PET-OMat-S (machine-learned potential) run on Pt5CuZn4 (space group P4/mmm) finished: atomic volume = 14.4 Å³/atom
PBEsol run on TiNi3 (space group I4/mmm) finished: atomic volume = 11.3 Å³/atom; vs observed: TiNi3 (P63/mmc): volume = 11.67 Å³/atom (diffraction)
LDA run on Mn2FeCo (space group Imm2) finished: atomic volume = 10.3 Å³/atom
HSE06 run on orthorhombic InO4Ta (space group Cmcm, #63) finished: atomic volume = 15.0 Å³/atom; vs observed: InO4Ta (P2/c): volume = 11.98 Å³/atom (diffraction)
HSE06 run on tetragonal Al5Ni2Ta (space group I4/mmm, #139) finished: atomic volume = 13.8 Å³/atom
r²SCAN run on rhombohedral Al2MgO6Sn (space group R3, #146) finished: atomic volume = 9.7 Å³/atom
HSE06 run on Na2TlNbO4 (space group I-42m) finished: atomic volume = 17.0 Å³/atom
MACE-MPA-0 (machine-learned potential) run on trigonal AgAl5CuNi (space group P3m1, #156) finished: atomic volume = 15.3 Å³/atom
HSE06 run on triclinic CoGa2SSe3 (space group P1, #1) (remark: not the ground state) finished: atomic volume = 23.5 Å³/atom
PET-OMat-S (machine-learned potential) run on monoclinic CNTi4Zr4 (space group C2/m, #12) finished: atomic volume = 16.9 Å³/atom
PBEsol run on trigonal Al2C2Cr3Nb (space group P3m1, #156), biaxial ε_∥ = -2%, (0001) plane finished: atomic volume = 11.4 Å³/atom
OFR2 run on monoclinic Ag2HgSSnTe3 (space group Cm, #8), biaxial ε_∥ = +1.6%, (010) plane finished: atomic volume = 30.9 Å³/atom
rev-vdW-DF2 run on Pd4Cu2InGa (space group I4/mmm) finished: atomic volume = 14.7 Å³/atom
HSE12 run on rhombohedral Cr3Cu2S8V (space group R-3m, #166) finished: atomic volume = 17.2 Å³/atom
PBEsol run on Hf3GeN (space group Cmcm), -0.8% biaxial strain in the (100) plane finished: atomic volume = 15.7 Å³/atom
PBEsol run on triclinic AgN4NaTa2 (space group P1, #1) finished: atomic volume = 14.9 Å³/atom